Formula	Symmetry	Case	Theory	Remark	Result	measured
ZrAg2BaS4	I222	-	r2SCAN+rVV10	-	rms vibrational amplitude of Zr in the a direction at 298 K 0.114 Å; RMS atomic displacement (Zr, b axis, 298 K) 0.118 Å; r.m.s. amplitude of thermal vibration of Zr along the c-axis at T = 298 K 0.116 Å; rms vibrational amplitude of S in the a direction at 298 K 0.123 Å; RMS atomic displacement (S, b axis, 298 K) 0.124 Å; r.m.s. amplitude of thermal vibration of S along the c-axis at T = 298 K 0.140 Å	-
Ca3Ge3Mo2O12	Ia-3d	at 300 K	r2SCAN+U	-	cubic anharmonic force as a percentage of the harmonic force at classical thermal displacements 15; percent of heat-carrying phonon scattering due to four-phonon processes 4; 100 × κ_C/(κ_P + κ_C) 17	-
Pt2Mg5Sr	Immm	-	r²SCAN	-	principal EFG component V_zz at the Pt site -6.01 ×10²¹ V/m²; (V_xx − V_yy)/V_zz at the Pt site 0.35	-
alpha-GeTe	R3m	-	optB88-vdW	-	aggregate shear modulus 23.6 GPa; isotropic Young's modulus 57.1 GPa; isotropic transverse contraction ratio 0.211; second-order elastic constant C11 85.2 GPa; second-order elastic constant C12 17.2 GPa; second-order elastic constant C13 19.4 GPa	shear modulus 20 GPa (resonant ultrasound spectroscopy at room temperature), Young's modulus 50.9 GPa (resonant ultrasound spectroscopy at room temperature), Poisson's ratio 0.27 (resonant ultrasound spectroscopy at room temperature)
a-Al0.8Si0.2O0.97N0.42/GaN heterojunction	-	-	r²SCAN	a learned potential made the glass	ρ (insulator) 2.935 g/cm^3; ε_inf (insulator) 3.067	-
C(100) (Fd-3m) on Si3Ge(110) (P-4m2) [diamond structure (100)]	-	-	r2SCAN+rVV10 with HSE06 band edges	-	ΔE_v (film relative to the substrate) -0.60 eV; ΔE_c (film relative to the substrate) 3.88 eV	-
NpAuCsTe3	Cmcm	-	r2SCAN+rVV10	-	principal EFG component V_zz at the Au site -5.36 ×10²¹ V/m²; (V_xx − V_yy)/V_zz at the Au site 0.18	-
IrRu2V	Amm2	-	r²SCAN	-	principal EFG component V_zz at the Ir site -0.99 ×10²¹ V/m²; (V_xx − V_yy)/V_zz at the Ir site 0.80; magnitude of the Ir quadrupole coupling constant 19.6 MHz; Ir NQR frequency ν_NQR (highest line) 10.8 MHz	-